Formula & Symmetry & Case & Theory & Remark & Result & measured \\
\hline
InCuTe$_{2}$ & #123 & - & DFT-LDA & - & electronic DOS in a window of about ±0.2 eV centered on the Fermi energy 0.516 states/eV per atom; Fermi velocity averaged over the Fermi surface 6.900 10⁵ m/s & - \\
CrTi$_{4}$C$_{5}$ & #166 & (0001) plane strained biaxially by -1% & GGA-PBE & - & electronic DOS in a window of about ±0.2 eV centered on the Fermi energy 0.265 states/eV per atom; DOS spin polarization near E$_{F}$ 5.03 %; maximum site-projected spin moment 0.280 Bohr magnetons; E(ε) − E(0) 3.361 meV per atom; average in-plane stress (tensile positive) -5.729 GPa & - \\
TaHfSi & #46 & - & GGA-PBEsol & - & electronic DOS in a window of about ±0.2 eV centered on the Fermi energy 0.537 states/eV per atom; direction-averaged ω$_{p}$ 3.990 eV; direction-averaged ρλ 13.75 10⁻¹⁶ Ω m² & - \\
SiSeBr$_{2}$ & #12 & - & DFT-LDA & - & electronic DOS in a window of about ±0.2 eV centered on the Fermi energy 0.250 states/eV per atom & - \\
rock-salt HfC & #225 & - & GGA-PBE & - & electronic DOS in a window of about ±0.2 eV centered on the Fermi energy 0.141 states/eV per atom; Voigt–Reuss–Hill shear modulus 184.1 GPa; Hill-averaged Young's modulus 440.2 GPa; elastic stiffness constant C$_{11}$ 516.0 GPa; elastic stiffness constant C$_{12}$ 103.6 GPa; elastic stiffness constant C$_{44}$ 170.7 GPa & shear modulus 193 GPa (polycrystal, 298 K, C/Hf 0.967, adjusted to zero porosity), Young's modulus 428 GPa (nanoindentation), C11 500 GPa (B1 NaCl, 298 K), C12 114 GPa (B1 NaCl, 298 K), C44 180 GPa \\
NiPdGe$_{2}$ & #31 & - & r²SCAN & - & electronic DOS in a window of about ±0.2 eV centered on the Fermi energy 0.245 states/eV per atom & - \\
AlIr & #156 & - & GGA-PBE & - & electronic DOS in a window of about ±0.2 eV centered on the Fermi energy 0.518 states/eV per atom & - \\
BiPb$_{2}$PS$_{6}$ & #12 & - & RPBE & doubtful & electronic DOS in a window of about ±0.2 eV centered on the Fermi energy 0.273 states/eV per atom & - \\
Ni$_{2}$OSe & #166 & - & GGA-PBEsol & - & electronic DOS in a window of about ±0.2 eV centered on the Fermi energy 0.757 states/eV per atom; Fermi velocity averaged over the Fermi surface 3.153 10⁵ m/s & - \\
Pt$_{2}$Si & #139 & at a pressure of 2.5 GPa & r²SCAN & - & electronic DOS in a window of about ±0.2 eV centered on the Fermi energy 0.236 states/eV per atom; Fermi velocity averaged over the Fermi surface 11.07 10⁵ m/s & - \\
Ru2Cl5Br & Amm2 & +3% biaxial strain in the (001) plane, other dimensions held & PBE+D3(BJ) & - & electronic DOS in a window of about ±0.2 eV centered on the Fermi energy 0.821 states/eV per atom; average in-plane stress (tensile positive) 1.865 GPa & - \\
rhombohedral Sb & R-3m & +2.25% shear strain between [0001] and [1-100] & WC & doubtful: the k-mesh, or the interpolation on it, may be too coarse & electronic DOS in a window of about ±0.2 eV centered on the Fermi energy 0.091 states/eV per atom & - \\
Mo$_{2}$PTe$_{2}$ & #166 & - & vdW-DF-cx & - & electronic DOS in a window of about ±0.2 eV centered on the Fermi energy 1.047 states/eV per atom; DOS spin polarization near E$_{F}$ 16.76 %; maximum site-projected spin moment 0.153 Bohr magnetons & - \\
IrRu$_{4}$W & #38 & uniaxial strain ∥ [100]: -3.6%, transverse dimensions constant & revTPSS & - & electronic DOS in a window of about ±0.2 eV centered on the Fermi energy 0.772 states/eV per atom; E(ε) − E(0) 41.19 meV per atom; σ$_{uniaxial}$ (tensile > 0) -27.77 GPa & - \\
WC-type MoP & - & - & GGA-PBEsol & - & electronic DOS in a window of about ±0.2 eV centered on the Fermi energy 0.385 states/eV per atom; Fermi velocity averaged over the Fermi surface 6.294 10⁵ m/s; direction-averaged ω$_{p}$ 5.546 eV; in-plane Drude plasma frequency 5.250 eV; intraband plasma frequency ω$_{p}$ (E ∥ c) 6.096 eV; direction-averaged ρλ 11.06 10⁻¹⁶ Ω m² & - \\
AuO$_{2}$ & #69 & - & DFT-LDA & - & electronic DOS in a window of about ±0.2 eV centered on the Fermi energy 0.888 states/eV per atom; Fermi velocity averaged over the Fermi surface 2.361 10⁵ m/s & - \\